First-principles data

Task: estimate the r2SCAN+rVV10 result for C40 CrSi2 (remark: doubtful: it includes the strain energy of another functional's geometry).
Answer: formation energy per atom -0.28 eV/atom
Experiment gives it a formation enthalpy of -80 kJ/mol (298 K).

Task: estimate the WC+SOC result for WZnAl2 (space group I-4m2, tetragonal) (+2% biaxial strain in the (001) plane, other dimensions held).
Answer: DOS within ~0.2 eV of EF 0.139 states/eV per atom

Q: What does HSE06 hybrid DFT give for TiNiAl2 (space group P4/mmm, tetragonal)?
A: The DOS within ~0.2 eV of EF is 0.378 states/eV per atom and the average vF is 6.377 10⁵ m/s.

Q: What does SevenNet-0 (machine-learned potential) give for LiAgBiAsO6 (space group R3)?
A: The B0 is 41 GPa.

Q: What does r2SCAN+D3(BJ) give for AuAlSe2 (space group I-42d, tetragonal)?
A: The formation energy per atom is -0.54 eV/atom.

Q: What does r2SCAN+rVV10 give for FeAuF6 (space group R-3, rhombohedral) (-1.6% biaxial strain in the (10-10) plane)?
A: The volume is 12.7 Å³/atom.

Q: What does r2SCAN meta-GGA give for CoIr3Sb4Se4 (space group R3)?
A: The lowest Γ-point phonon frequency excluding acoustic modes (imaginary reported as negative) is 101.0 cm-1.

Task: estimate the SevenNet-0 (machine-learned potential) result for SnGeSTe (space group Cm, monoclinic) (remark: doubtful: it relaxed to a cell whose proportions differ from the given one's by over 8%).
Answer: polycrystalline shear modulus in the Voigt-Reuss-Hill approximation 10.64 GPa, VRH-averaged elastic modulus E 27.84 GPa, Poisson's ratio (Voigt–Reuss–Hill average) 0.308, polycrystalline longitudinal sound velocity 2.757 km/s, transverse sound velocity vt of the polycrystalline aggregate 1.451 km/s and Debye temperature from elastic constants 157.5 K

Task: estimate the r2SCAN meta-GGA result for Li6PO5I (space group F-43m, cubic).
Answer: calculated density 3.127 g cm⁻³, mean distance to the closest neighbouring atom 1.874 Å, lattice constant a 8.405 Å and mean distance between the iodine site and the 12 closest atoms 2.976 Å

Q: What does HSE06 hybrid DFT give for LaCuS2 (space group P3m1, trigonal)?
A: The calculated band gap Eg is 2.57 eV.

Task: estimate the r2SCAN meta-GGA result for TiVCo2As2 (space group P-4m2, tetragonal).
Answer: DOS within ~0.2 eV of EF 0.406 states/eV per atom, spin polarisation near the Fermi level 93.61 % and maximum local spin moment 1.337 Bohr magnetons

Task: estimate the HSE06 hybrid DFT result for Pd2RhAl3 (space group P-3m1, trigonal).
Answer: DOS within ~0.4 eV of EF 0.356 states/eV per atom

Q: What does PET-OMAD-S (machine-learned potential) give for GaAlAsN (space group Pmc21, orthorhombic)?
A: The lowest Γ-point phonon frequency excluding acoustic modes (imaginary reported as negative) is 79.91 cm-1.

Q: What does PBEsol+DMFT give for ZrNiSi (space group I4/mmm, tetragonal)?
A: The largest screened d-shell local moment in the paramagnetic phase is 0.096 Bohr magnetons, the largest instantaneous d-electron local moment is 1.014 Bohr magnetons and the quasiparticle mass enhancement factor m*/mb is 1.220.

Q: What does GGA-PBEsol give for ScAlGe (space group I4/mmm, tetragonal)?
A: The second-order elastic constant C33 is 222.2 GPa, the second-order elastic constant C44 is 33.45 GPa, the ħω_p (directional average) is 4.104 eV, the in-plane Drude plasma frequency is 4.103 eV, the free-carrier plasma energy in the c direction is 4.104 eV and the ρ × λ (directional average) is 15.66 10⁻¹⁶ Ω m².

Q: What does GGA-PBEsol give for Hf3WO8 (space group Immm, orthorhombic) (on the lattice of Ir3WO8)?
A: The DOS within ~0.4 eV of EF is 0.444 states/eV per atom.

Task: estimate the PET-OMat-S (machine-learned potential) result for VWIrCu (space group Pmmm).
Answer: B0 241 GPa

Task: estimate the HSE12s result for BaSr3Hf4O12 (space group P4/mmm, tetragonal).
Answer: calculated direct band gap 5.900 eV

Q: What does GGA-PBEsol give for PtPdAg4 (space group Pmmm, orthorhombic)?
A: The DOS within ~0.2 eV of EF is 0.310 states/eV per atom, the polycrystalline shear modulus in the Voigt-Reuss-Hill approximation is 49.07 GPa, the VRH-averaged elastic modulus E is 133.1 GPa, the Poisson's ratio (Voigt–Reuss–Hill average) is 0.357, the polycrystalline longitudinal sound velocity is 4.155 km/s and the transverse sound velocity vt of the polycrystalline aggregate is 1.961 km/s.

Q: What does GGA-PBEsol give for Rb2S (space group P42/mnm)?
A: The calculated direct band gap is 1.248 eV.

Task: estimate the r2SCAN meta-GGA result for marcasite FeS2 (space group Pnnm, orthorhombic).
Answer: polycrystalline shear modulus in the Voigt-Reuss-Hill approximation 136.0 GPa, VRH-averaged elastic modulus E 316.2 GPa, Poisson's ratio (Voigt–Reuss–Hill average) 0.163, polycrystalline longitudinal sound velocity 8.276 km/s and transverse sound velocity vt of the polycrystalline aggregate 5.252 km/s
As measured, FeS2 (Pa-3) has a Poisson's ratio of 0.16 (295 K, Voigt-Reuss-Hill average of measured elastic constants). As measured, FeS2 (pyrite, Pa-3) has a shear modulus of 125.7 GPa (single crystal, 298 K), a Young's modulus of 286.8 GPa (298 K, average value), a longitudinal speed of sound of 8.1 km/s (isotropic polycrystalline average) and a transverse speed of sound of 5.18 km/s.

Task: estimate the GGA-PBEsol result for Hf3ZrV2N6 (space group P-6m2, hexagonal).
Answer: volume 10.5 Å³/atom

Q: What does HSE06 hybrid DFT give for BeCdGe2As4 (space group I-4, tetragonal) (+2% uniaxial strain along [001])?
A: The calculated band gap Eg is 0.96 eV.

Q: What does RPA@r2SCAN give for Mg2AuRh (space group Fm-3m, cubic)?
A: The formation energy per atom is -0.53 eV/atom.